Computed values

Calculations on rhombohedral Cr2O3 [#167] with B3LYP yield an a-axis length of 4.991 angstrom and a unit-cell parameter c of 13.712 angstrom. In experiments on it, a = 4.961, c = 13.599 Å.
Calculations on Cu2Sb-type Mn2Sb with vdW-DF-cx yield an a-axis length of 3.867 angstrom and a unit-cell parameter c of 6.305 angstrom. In the lab, it shows a = 4.1 Å.
With SCAN, we obtain for dhcp La [P63/mmc] an a-axis length of 3.779 angstrom and a unit-cell parameter c of 12.014 angstrom. As measured, it has a = 3.774, c = 12.171 Å (α, hexagonal).
With rev-vdW-DF2, we obtain for orthorhombic YCu2 [#74] an a-axis length of 4.251 angstrom, a b-axis length of 6.796 angstrom and a unit-cell parameter c of 7.335 angstrom. Experiment gives it a = 4.308, b = 6.891, c = 7.303 Å (diffraction, on the paper's own axes).
With B3LYP, we obtain for cubic Yb2CdS4 [#227] an a-axis length of 11.263 angstrom. In the lab, it shows a = 11.068 Å (spinel).
Calculations on HT-LiCoO2 with HSEsol yield an a-axis length of 2.774 angstrom and a unit-cell parameter c of 13.866 angstrom. In the lab, it shows a = 2.817, c = 14.065 Å (O3 layered alpha-NaFeO2 type, 295 K, hexagonal setting, powder neutron diffraction).
Calculations on D022 VPt3 [I4/mmm] with vdW-DF2 yield an a-axis length of 4.004 angstrom and a unit-cell parameter c of 8.204 angstrom. Experiment gives it a = 3.861, c = 7.824 Å (diffraction).
With r²SCAN, we obtain for orthorhombic CsLiSO4 [#62] an a-axis length of 8.664 angstrom, a b-axis length of 5.456 angstrom and a unit-cell parameter c of 9.568 angstrom. When it is measured, a = 8.82, b = 5.456, c = 9.456 Å (diffraction, on the paper's own axes).
Calculations on orthorhombic YNiGe3 [#65] with BLYP yield an a-axis length of 4.222 angstrom, a b-axis length of 21.951 angstrom and a unit-cell parameter c of 4.201 angstrom. When YNiGe3 (Cmmm) is measured, a = 4.054, b = 21.52, c = 4.062 Å (orthorhombic SmNiGe3-type, 300 K, Cmmm setting, powder x-ray diffraction with Si reference, on the paper's own axes).
With B3LYP, we obtain for Na3Si17 [Fd-3m] an a-axis length of 14.890 angstrom. Measurements on it find a = 14.712 Å (clathrate-II, 300 K, synchrotron powder XRD).
Calculations on hcp Ru with vdW-DF3-opt2 yield an a-axis length of 2.707 angstrom and a unit-cell parameter c of 4.270 angstrom. When it is measured, a = 2.706 Å (close-packed hexagonal, 298 K).
With MS2, we obtain for orthorhombic BeSiN2 [#33] an a-axis length of 4.961 angstrom, a b-axis length of 5.729 angstrom and a unit-cell parameter c of 4.667 angstrom. Experimentally, it has a = 4.977, b = 5.747, c = 4.674 Å (diffraction, on the paper's own axes).
Calculations on iridarsenite (IrAs2) [P21/c] with r²SCAN yield an a-axis length of 6.091 angstrom, a unit-cell parameter c of 6.190 angstrom and a unit-cell angle β of 112.92 degrees. Experiment gives it a = 6.055, b = 6.072, c = 6.159 Å (powder, on the paper's own axes).
Calculations on monoclinic ZrS3 [#11] with DFT-LDA yield an a-axis length of 5.017 angstrom, a b-axis length of 3.576 angstrom, a unit-cell parameter c of 8.813 angstrom and a unit-cell angle β of 97.10 degrees. In experiments on it, a = 5.124, b = 3.624, c = 8.98 Å (diffraction, on the paper's own axes).
Calculations on monoclinic LiV3O8 [#11] with r²SCAN+D3 yield an a-axis length of 6.589 angstrom, a b-axis length of 3.539 angstrom, a unit-cell parameter c of 11.672 angstrom and a unit-cell angle β of 104.40 degrees.
With r²SCAN+D3, we obtain for chalcopyrite-type ZnSiP2 an a-axis length of 5.351 angstrom and a unit-cell parameter c of 10.416 angstrom. When it is measured, a = 5.4, c = 10.44 Å.